Computed values

Formula, Symmetry, Case, Theory, Remark, Volume [Å³ per atom], measured
PbMg₅S₃Se₃, Cm, -, SevenNet-0 (machine-learned potential), -, 26.8, -
beta-SbO₂, -, -, PET-OMat-S (machine-learned potential), -, 13.4, volume 12.66 Å³/atom (diffraction)
WVC₂, Pmm2, -, DFT-PBEsol, -, 9.7, -
Ti₂PtCu, P4/mmm, -, PET-OMat-S (machine-learned potential), -, 15.2, -
orthorhombic MgSiN2, Pna21, -2% uniaxial strain along [100], DFT-PBE, -, 10.7, -
Mg5S3Se2, R3m, -, PET-OMat-S (machine-learned potential), -, 24.6, -
cubic perovskite RbPbI₃, -, -, PET-OMAD-S (machine-learned potential), -, 48.5, -
CdHgTe₂, P4̄m2, ε_biax = +1% in the (100) plane, DFT-PBEsol, -, 34.8, -
YPt2InP, P4/nmm, at 5 GPa, DFT-PBEsol, -, 18.5, -
CaCdZn4O6, Cm, -, SevenNet-l3i5 (machine-learned potential), -, 14.0, -
AgCoAsCl, R3m, -, MACE-MPA-0 (machine-learned potential), -, 18.3, -
La₄InSnPb₄, P4/m, -, SevenNet-0 (machine-learned potential), -, 32.1, -
CoAs₃O₉, Cc, -, PBE+U, -, 16.0, -
LiZnC₁₂, P6/mmm, ε_biax = -0.8% in the (112̄0) plane, MACE-MPA-0 (machine-learned potential), doubtful: it relaxed to a cell whose proportions differ from the given one's by over 8%, 11.8, -
CsKO, F4̄3m, -, PBE+D3(BJ), -, 25.7, -
Cd₃Zn₂Se₅, R3m, ε_biax = +1.5% in the (112̄0) plane, Stillinger-Weber (force field), -, 26.1, -
oldhamite (CaS), -, P = 1.5 GPa, DFT-r2SCAN, -, 22.7, CaS (Fm-3m) at ambient pressure: volume 23.03 Å³/atom (diffraction)
Ga₄SeTe₅, Cm, P = 4 GPa, rev-vdW-DF2, -, 24.7, -
TiCl₂, P3̄m1, -, rVV10, -, 19.9, -
NiAs-type BaO, P6₃/mmc, ε_biax = +1% in the (0001) plane, PBE+SOC, -, 21.3, -
Co, Fm-3m, at 10 GPa, EAM (force field), -, 10.6, Co (Fm-3m) at ambient pressure: volume 11.13 Å³/atom (diffraction)
Ca₂LaCP, P4mm, ε_biax = -1.5% in the (001) plane, DFT-r2SCAN, -, 25.3, -
InAlP₂, P3m1, -, r2SCAN+D3(BJ), -, 22.7, -
BaO2, Fm-3m, -, MACE-MPA-0 (machine-learned potential), -, 20.0, BaO2 (I4/mmm): volume 16.33 Å³/atom (diffraction)
GeSi3O8, C2, -2.25% biaxial strain in the (001) plane, PET-OMat-S+D3(BJ) (machine-learned potential), -, 13.4, -
Na4RuIrO6, C2, -, DFT-PBEsol, -, 11.2, -
Cr₂AlBi, P2₁, ε_biax = +1% in the (001) plane, DFT (LDA), -, 15.5, -
InBSb₂, P3m1, -, DFT-PBEsol, -, 25.2, -
zinc-blende CdSe, -, "ε_[110] = +1%, uniaxial", DFT (LDA), -, 27.3, unstrained CdSe (P63mc): volume 28.05 Å³/atom (diffraction)
Cs2CdPbBr6, P4/mmm, -1.5% biaxial strain in the (100) plane, DFT (LDA), -, 34.3, -
rhombohedral KNbO3, R3m, -2.4% uniaxial strain along [11-20], DFT-PBE, -, 13.4, unstrained KNbO3 (P4mm): volume 12.98 Å³/atom (diffraction)
YIn5N6, C2/m, -, DFT-PBE, -, 13.3, -